Ca2BiSb (space group R3m), neutral Ca vacancy (site 2 of 2), 32-atom cell, from the pure elements by optB88-vdW (remark: doubtful: it includes the strain energy of another functional's geometry) → energy of formation 2.78 eV
Zr3CoSi3 (space group C2/m) by BEEF-vdW → DOS within ~0.4 eV of E$_F$ 0.558 states/eV per atom
ordered K$_{0.5}$Na$_{0.5}$Ta$_{0.5}$Nb$_{0.5}$S$_3$ (space group No. 1) by GGA-PBEsol (remark: doubtful) → Voigt-Reuss-Hill Poisson ratio ν$_{VRH}$ 0.316, polycrystalline transverse sound velocity 1.928 km s⁻¹, θ$_D$ from the mean sound velocity 228.8 K
strontium monoselenide (SrSe) (space group No. 194) by HSE06 hybrid DFT → atomic volume 30.9 Å^3/atom; vs measured: SrSe (Fm-3m): volume = 30.23 Å³/atom (diffraction)
CsCuF$_3$ (space group No. 140) by PET-MAD-S 1.6 (machine-learned potential) → K$_0$ 40 GPa
L12 VCo$_3$, Fe substituting for Co, 1/24 substitution by PET-OMat-S (machine-learned potential) → substitutional energy 0.12 eV
ScPtZn (space group Cmcm), neutral B interstitial, 36-atom cell by rev-vdW-DF2 → DOS within ~0.4 eV of E$_F$ 0.499 states/eV per atom
B19 TiAu(100) surface, 4.6 Å thick layer by HSE12s (remark: doubtful: the cells may be in different spin or electronic states, so their differences needn't come from the stated change) → WF 4.07 eV